Computed values

HSE06 run on Al₃GaO₆ [C2/m] finished: theoretical band gap Eg = 5.66 eV [measured: Al3GaO6 (alloy, R-3c): band gap = 7.88 eV (film, XPS energy-loss onset)]
r2SCAN run on Ba₃Sb₂Te₆ [R-3c] finished: ρ = 5.05 g/cc, E_hull (compound itself excluded from the hull) = 83 meV/atom, cohesion energy = 3.39 eV per atom
r2SCAN run on WScN₃ [C2/c] finished: net magnetization = 0.00 μB/atom
r2SCAN run on BiBaCsTeO₆ (110) [F-43m] finished: γ_surf = 0.64 J m⁻²